Simulation summary

orthorhombic HfZr$_2$Ir$_3$Sb$_3$ in Imm2, #44
functional: HSE06
computed bandgap energy: 2.11 eV

monoclinic ZnTeO$_4$ in P2$_1$/c, #14
functional: HSE06
computed bandgap energy: 2.51 eV

monoclinic ordered Li$_2$Hg$_{0.25}$Cd$_{0.75}$Cl$_4$ in C2/m, #12
functional: HSE06
computed bandgap energy: 4.20 eV

monoclinic Zn$_3$(AsO$_4$)$_2$ in P2$_1$/c, #14
functional: r²SCAN
computed bandgap energy: 3.04 eV

tetragonal CaIF in P4/nmm, #129
functional: r²SCAN
computed bandgap energy: 4.72 eV

wurtsalt ZnZrN$_2$ in P3m1, #156
functional: r2SCAN+D4
computed bandgap energy: 2.49 eV

cubic NiIn$_2$ in Fm$\bar{3}$m, #225
functional: r²SCAN
computed bandgap energy: 0.00 eV

tetragonal HfMoS in P4/nmm, #129
functional: HSE06
computed bandgap energy: 0.00 eV

Tl2ZnI4 in P21/m
functional: HSE06
computed bandgap energy: 3.52 eV

cubic BAs in F$\bar{4}$3m, #216
functional: HSE06
computed bandgap energy: 1.83 eV
measured: band gap = 1.82 eV (zincblende)

PaAs in Fm-3m
functional: PBE
computed bandgap energy: 0.00 eV

orthorhombic Al$_3$As$_2$P in Cmc2$_1$, #36
functional: HSE06
computed bandgap energy: 2.48 eV

V$_2$CP MAX phase in P6$_3$/mmc, #194
functional: r2SCAN+rVV10
computed bandgap energy: 0.00 eV

rhombohedral La$_3$PS$_3$ in R3c, #161
functional: HSE06
computed bandgap energy: 1.63 eV

tetragonal Ba$_4$NTe$_2$F in P4mm, #99
functional: HSE06
computed bandgap energy: 0.88 eV

scheelite-type PbWO$_4$
functional: DD-r2SCANH with spin-orbit coupling
computed bandgap energy: 4.92 eV
measured: band gap = 3.9 eV (scheelite)

HfZrAl4 in P63mc
functional: r²SCAN
computed bandgap energy: 0.00 eV

rhombohedral Be$_2$PoTe in R3m, #160
functional: HSE06
computed bandgap energy: 2.25 eV

monoclinic LaYAc$_2$O$_6$ in P2$_1$/c, #14
functional: r²SCAN
computed bandgap energy: 4.68 eV

tetragonal CeSF in P4/nmm, #129
functional: r²SCAN
computed bandgap energy: 0.15 eV
measured: optical gap = 2.08 eV (at an unstated temperature, by optical spectroscopy)

hexagonal Mg in P6$_3$/mmc, #194
functional: r²SCAN
computed bandgap energy: 0.00 eV
measured: Mg (hex, P63/mmc): band gap = 0 eV (a metal, no gap)

Na3SbS4 in I-43m
functional: HSE06
computed bandgap energy: 3.11 eV

rhombohedral TlAsF$_6$ in R$\bar{3}$, #148
functional: r²SCAN
computed bandgap energy: 5.45 eV

tetragonal ThOSe in P4/nmm, #129
functional: r2SCAN+D4
computed bandgap energy: 1.20 eV
measured: band gap = 1.65 eV (single crystal, single-crystal optical absorption)